First-principles data

* orthorhombic NiPtFeMn [Pmmm], -3% uniaxial strain parallel to [001]: MACE-MPA-0 (machine-learned potential) elastic strain energy 5.722 meV atom⁻¹, uniaxial stress (+ tensile, − compressive) -4.893 GPa
* tungsten disulfide, ultrathin sheet: WC ionization potential (IP) 5.75 eV
* cubic NiCoMnGe [F-43m]: DFT (r2SCAN) DOS near E_F (about ±0.2 eV) 0.376 states/eV per atom, Fermi velocity averaged over the Fermi surface 4.903 10⁵ m/s, electron spin polarization in an energy window around E_F -11.41 %, largest on-site spin moment 3.536 Bohr magnetons
* tetragonal copper(II) selenide [P4/nmm], biaxial ε_∥ = +2.4%, (001) plane: r2SCAN+D3(BJ) mean atomic volume 19.2 Å3/atom [experimental value: unstrained CuSe (P63/mmc): volume = 19.31 Å³/atom (diffraction)]
* cubic lanthanum aluminate [Pm-3m], (001) plane strained biaxially by +1.5%, remaining dimensions unchanged: DFT (PBEsol) computed band-gap energy 3.23 eV [experimental value: unstrained LaAlO3 (amorphous): band gap = 5.6 eV]
* monoclinic Hg3Cd3S4Se2 [Cm], -0.8% uniaxial strain parallel to [100]: SevenNet-0 (machine-learned potential) elastic strain energy 0.209 meV atom⁻¹, uniaxial stress (+ tensile, − compressive) -0.299 GPa
* monoclinic ZrCu [Cm], biaxial ε_∥ = -1%, (001) plane: DFT (r2SCAN) mean atomic volume 17.2 Å3/atom
* antifluorite lithium telluride: DFT (PBE) harmonic mean of the directional hole effective masses 0.469 m_e
* wurtzite aluminum nitride [P6_3mc], +2% uniaxial strain parallel to [0001]: DFT (PBEsol) average electron effective mass 0.29 m_e
* niggliite (SnPt), -2% uniaxial strain parallel to [11-20]: DFT (PBEsol) lattice constant c 5.450 Å, density ρ 13.06 g/cm³, nearest-neighbor distance averaged over all atoms 2.731 Å, minimum first-shell coordination distance d_min of Sn 2.737 Å, largest Sn–ligand distance in the first coordination shell 2.740 Å, average strain perpendicular to the loading direction 0.774 % [experimental value: unstrained SnPt (NiAs type (B8), P63/mmc): a = 4.111, c = 5.439 Å (X-ray diffraction); unstrained SnPt (niggliite, nickeline group, P63/mmc): density = 13.18 g/cm³]
* ErCoAgB2 [I-4m2]: DFT (PBEsol) computed band-gap energy 0.00 eV
* hexagonal Ru3Mo [P6_3/mmc], biaxial ε_∥ = +1.5%, (0001) plane: DFT (r2SCAN) (remark: doubtful) elastic strain energy 12.04 meV atom⁻¹
* SnSi2CGe2 [Imm2]: PET-OMat-S (machine-learned potential) heat of formation 0.36 eV atom⁻¹
* rhombohedral ZnK4P2 [R-3m]: revPBE mean atomic volume 35.5 Å3/atom [experimental value: volume = 34.53 Å³/atom (diffraction)]
* hexagonal diamond Si [P63/mmc]: GW (G₀W₀@LDA) computed minimum direct band gap 1.618 eV [experimental value: Si (Fd-3m): smallest direct gap = 3.4 eV (300 K)]
* tetragonal AlIrRuTi [P4mm]: PET-MAD-S 1.6 (machine-learned potential) stiffness matrix element C44 99.59 GPa, VRH Poisson's ratio 0.260, speed of sound (longitudinal, polycrystalline) 5.676 km s⁻¹, isotropic aggregate V_S 3.231 km s⁻¹, Debye temperature from elastic constants 442.9 K